{"compound": "Ca4H6BrCl", "space_group": "C2/m", "system": "-3% uniaxial strain along [010]", "method": "SevenNet-0 (machine-learned potential)", "energy relative to the unstrained cell [meV/atom]": 2.498, "uniaxial stress, positive in tension [GPa]": -1.883}
{"compound": "AgLaSeSO₈", "space_group": "P3m1", "system": "-2.4% isotropic strain within the (0001) plane", "method": "hybrid DFT (HSE06)", "computed smallest direct gap [eV]": 5.013, "energy relative to the unstrained cell [meV/atom]": 6.344, "mean in-plane stress, positive in tension [GPa]": -2.529}
{"compound": "C₁₄H₁₆Cl₂N₂O₆", "space_group": "P-1", "system": "at p = 2 GPa", "method": "r2SCAN+D3(BJ)", "remark": "doubtful", "electron effective mass [m_e]": 6.35}
{"compound": "CuTa", "space_group": "P4/nmm", "method": "DFT-LDA", "computed band gap [eV]": 0.0}
{"compound": "Sn₂Cu₃Co₃", "space_group": "Pmmm", "method": "DFT (PBEsol)", "bulk modulus [GPa]": 168}
{"compound": "Mo₂InKO₈", "space_group": "P-3m1", "method": "PET-MAD-S 1.6 (machine-learned potential)", "elastic constant C44 [GPa]": 11.54, "Poisson's ratio (Hill average)": 0.309, "longitudinal speed of sound in a polycrystal [km/s]": 4.026, "transverse speed of sound in a polycrystal [km/s]": 2.115, "elastic Debye temperature [K]": 269.7}
{"compound": "Al₃InBSb₅", "space_group": "R3m", "method": "PET-MAD-S 1.6 (machine-learned potential)", "remark": "without LO-TO splitting", "highest zone-center phonon [cm-1]": 527}
{"compound": "AlMoOF₂", "space_group": "P4/mmm", "system": "in the MoInOF₂ lattice", "method": "DFT (r2SCAN)", "density of states within about 0.2 eV of the Fermi level [states/eV per atom]": 0.554, "spin polarisation near the Fermi level [%]": -46.81}
{"compound": "Hg₃CdTe₄", "space_group": "I-42m", "system": "+2% biaxial strain in (100), no Poisson relaxation", "method": "HISS+SOC", "computed smallest direct gap [eV]": 0.197, "energy relative to the unstrained cell [meV/atom]": 8.192, "mean in-plane stress, positive in tension [GPa]": 1.809}
{"compound": "RhRuZr₆", "space_group": "I4/mmm", "system": "-3.6% isotropic strain within the (001) plane", "method": "PET-MAD-S 1.6 (machine-learned potential)", "volume [Å³/atom]": 20}
{"compound": "NdS₃", "space_group": "Cmcm", "system": "at p = 0.5 GPa", "method": "rev-vdW-DF2", "lattice constant a [Å]": 3.744, "lattice constant b [Å]": 23.10, "lattice constant c [Å]": 3.744, "density [g/cm³]": 4.933, "mean distance to the nearest neighbour [Å]": 2.710, "shortest distance from Nd to its first shell of neighbours [Å]": 2.773}
{"compound": "SnNa₂SeTe", "space_group": "P2₁/m", "method": "r2SCAN50", "computed smallest direct gap [eV]": 3.310, "median energy of the optical transitions [eV]": 5.740}
{"compound": "Cd₁₂YGd₃", "space_group": "P-6m2", "method": "PET-OMat-S (machine-learned potential)", "shear modulus (Hill average) [GPa]": 20.50, "Young's modulus (Hill average) [GPa]": 54.44, "elastic constant C11 [GPa]": 74.60, "elastic constant C12 [GPa]": 43.11, "elastic constant C13 [GPa]": 34.30, "elastic constant C33 [GPa]": 103.2}
{"compound": "AgKCl₃", "space_group": "R-3c", "system": "-1.6% isotropic strain within the (0001) plane", "method": "DFT (r2SCAN)", "strain normal to the (0001) plane [%]": 2.099}
{"compound": "C₁₀H₁₂N₄O₅Te", "space_group": "P1", "method": "HSE06+D3", "computed smallest direct gap [eV]": 3.857, "hole mass (harmonic mean over directions) [m_e]": 4.521}
{"compound": "In₃AlSe₄", "space_group": "P1", "system": "ordering with P1 symmetry, 50% of pairs unlike", "method": "r2SCAN-L", "remark": "doubtful: it includes the strain energy of another functional's geometry", "formation energy [eV/atom]": -0.7}
{"compound": "Ga₃InP₃As", "space_group": "R3m", "method": "PET-OMAD-S (machine-learned potential)", "formation energy [eV/atom]": -0.3}
{"compound": "Ta₄BaO₆", "space_group": "P4/mmm", "method": "MACE-MPA-0 (machine-learned potential)", "shear modulus (Hill average) [GPa]": 81.39, "Young's modulus (Hill average) [GPa]": 213.9, "elastic constant C11 [GPa]": 353.0, "elastic constant C12 [GPa]": 133.4, "elastic constant C13 [GPa]": 143.5, "elastic constant C33 [GPa]": 220.2}
{"compound": "TlAgSr₂", "space_group": "P2₁/m", "system": "in the Sr₂AgAl lattice", "method": "DFT (r2SCAN)", "mean distance to the nearest neighbour [Å]": 3.052, "mean distance from the Tl site to its 2 nearest neighbours [Å]": 2.840}
{"compound": "ReMoTiSe₆", "space_group": "Cm", "method": "rev-vdW-DF2", "volume [Å³/atom]": 21}
{"compound": "Nb₂SnO₆", "space_group": "C2/c", "system": "+4.5% biaxial strain in (001), no Poisson relaxation", "method": "hybrid DFT (HSE06)", "computed smallest direct gap [eV]": 3.049}
{"compound": "W₅Se₂", "space_group": "I4/mmm", "method": "HSE06+D3(BJ)", "bulk modulus [GPa]": 160}
{"compound": "SnGeSe₄", "system": "nanosheet", "method": "DFT (PBEsol)", "ionization potential [eV]": 5.7}
{"compound": "Te₂I", "space_group": "C2/m", "method": "HSE06+D3", "volume [Å³/atom]": 39, "lab value": "Te2I (Pnma): volume 35.98 Å³/atom (diffraction)"}